DFT results

At the r2SCAN+D3(BJ)-ATM level, MgCd3S4 [P-43m] shows a static εr of 8.1.

At the HSE06+BSE level, the tantalum oxide Ta₂O₅ [No. 12] (-1% biaxial strain in the (100) plane) shows a binding energy of the first direct exciton of 0.735 eV, a lowest bright exciton energy of 3.626 eV and a n at 589 nm including e–h interaction of 2.170. As measured, unstrained Ta2O5 (phase not stated) has a refractive index of 2.24 (single crystal, at 514.5 nm).

At the GGA-PBEsol level, the cobalt hafnium silicide Co₂HfSi₂ [No. 139] (-2% biaxial strain in the (110) plane) (remark: without LO-TO splitting) shows a top zone-centre optical mode of 561 cm⁻¹.

At the HSE06+D3 level, CaClI [C2/m] (+1.5% uniaxial strain along [001]) (remark: without LO-TO splitting) shows a top zone-centre optical mode of 236 cm⁻¹.

At the DFT-LDA level, delafossite CuGaO₂ (+1.6% uniaxial strain along [0001], other dimensions held) shows a calculated energy band gap of 1.02 eV. When unstrained CuGaO2 (R-3m) is measured, the band gap is 2.55 eV (powder, optical absorption).

At the GAM level, Pt2CuAl [Cmmm] shows a density of states within about 0.2 eV of the Fermi energy of 0.274 states/eV per atom, an average electron speed at the Fermi level of 7.961 10⁵ m/s and an energy relative to the I4/mmm phase of 41.44 meV per atom.

At the GGA-PBEsol level, the niobium copper nitride Nb₃CuN [No. 221] shows a K0 of 223 GPa.

According to HSE12, A15 Mo₃Ir (+2% uniaxial strain along [111], other dimensions held) has a lowest q = 0 optical phonon frequency ν_opt (minus sign if imaginary) of 58.26 cm⁻¹.

At the GGA-PBEsol level, the rubidium lithium scandium phosphide RbLi₂ScP₂ [No. 164] shows a formation energy per atom of -0.82 eV atom⁻¹.

At the MACE-MPA-0 (machine-learned potential) level, InYCu4 [F-43m] shows a formation energy per atom of -0.28 eV atom⁻¹.

According to GGA-PBEsol, the strontium aluminum tin hydride SrAlSnH [No. 156] has a lowest q = 0 optical phonon frequency ν_opt (minus sign if imaginary) of 110.8 cm⁻¹.

According to GAM, antiperovskite Ca₃SnO (-3% uniaxial strain along [111]) (remark: without LO-TO splitting) has a top zone-centre optical mode of 280 cm⁻¹.

At the r²SCAN level, As1 S1 Sc2 [No. 166] shows a density of states within about 0.2 eV of the Fermi energy of 0.373 states/eV per atom, an average electron speed at the Fermi level of 6.306 10⁵ m/s, a direction-averaged Drude plasma frequency of 4.956 eV, an intraband plasma frequency ωp (E ∥ ab) of 4.875 eV, an intraband plasma energy for polarisation parallel to the c axis of 5.115 eV and a direction-averaged ρλ of 14.13 10⁻¹⁶ Ω m².

At the r²SCAN level, C1 Ge4 Sn1 [No. 119] (at 2 GPa) shows a calculated energy band gap of 0.00 eV.

At the PBEsol+SOC level, intermetallic RuTiAl [No. 107] (+6.75% shear strain between [110] and [001]) shows a density of states within about 0.2 eV of the Fermi energy of 1.018 states/eV per atom, a largest atomic spin magnetic moment of 0.379 μ_B and a maximum absolute m_orb over all atomic sites of 0.003 μ_B.

At the GGA-PBEsol level, Mg2YNbO6 [R3] shows a static εr of 18.1.